DFT results

## Li3LaSb2 (space group No. 164)
r²SCAN with independent particles and G0W0's gap, at long wavelengths results
Δn(ω→0) in the IPA: 0.038
static refractive index in the independent-particle approximation: 3.51

## ScIn2Cl4F (space group P4/mmm)
r²SCAN+rVV10 with independent particles and HSE06's gap, at long wavelengths results
Δn(ω→0) in the IPA: 0.016
static refractive index in the independent-particle approximation: 2.05

## gamma-Ge3N4 (space group Fd-3m)
r²SCAN with independent particles and HSE06's gap, at long wavelengths results
Δn(ω→0) in the IPA: 0.000
static refractive index in the independent-particle approximation: 2.40
experiment: refractive index = 2.4 (Brillouin scattering combined with laser ultrasonics)

## BaAlGeF (space group P3m1)
r²SCAN+rVV10 with independent particles and HSE06's gap, at long wavelengths results
Δn(ω→0) in the IPA: 0.775
static refractive index in the independent-particle approximation: 3.11

## K2O (space group No. 136)
r²SCAN with independent particles and HSE06's gap, at long wavelengths results
Δn(ω→0) in the IPA: 0.087
static refractive index in the independent-particle approximation: 1.70

## Ba2MgMoN4 (space group No. 82)
r²SCAN with independent particles and HSE06's gap, at long wavelengths results
Δn(ω→0) in the IPA: 0.142
static refractive index in the independent-particle approximation: 2.43

## Y4CdCl12 (space group No. 12)
r²SCAN+rVV10 with independent particles and HSE06's gap, at long wavelengths results
Δn(ω→0) in the IPA: 0.217
static refractive index in the independent-particle approximation: 2.09

## Ba3Ge2O4Te3 (space group R3m)
r²SCAN with independent particles and HSE06's gap, at long wavelengths results
Δn(ω→0) in the IPA: 0.130
static refractive index in the independent-particle approximation: 2.22

## SiClF2 (space group No. 2)
r²SCAN+rVV10 with independent particles and HSE06's gap, at long wavelengths results
Δn(ω→0) in the IPA: 0.094
static refractive index in the independent-particle approximation: 1.64

## AsPS3 (space group R3m)
r²SCAN+rVV10 with independent particles and HSE06's gap, at long wavelengths results
Δn(ω→0) in the IPA: 0.890
static refractive index in the independent-particle approximation: 4.94

## Tc3O8F5 (space group No. 2)
r²SCAN+rVV10 with independent particles and HSE06's gap, at long wavelengths results
Δn(ω→0) in the IPA: 0.266
static refractive index in the independent-particle approximation: 2.23

## C3N4 (space group No. 187)
r²SCAN+rVV10 with independent particles and HSE06's gap, at long wavelengths results
Δn(ω→0) in the IPA: 0.706
static refractive index in the independent-particle approximation: 2.12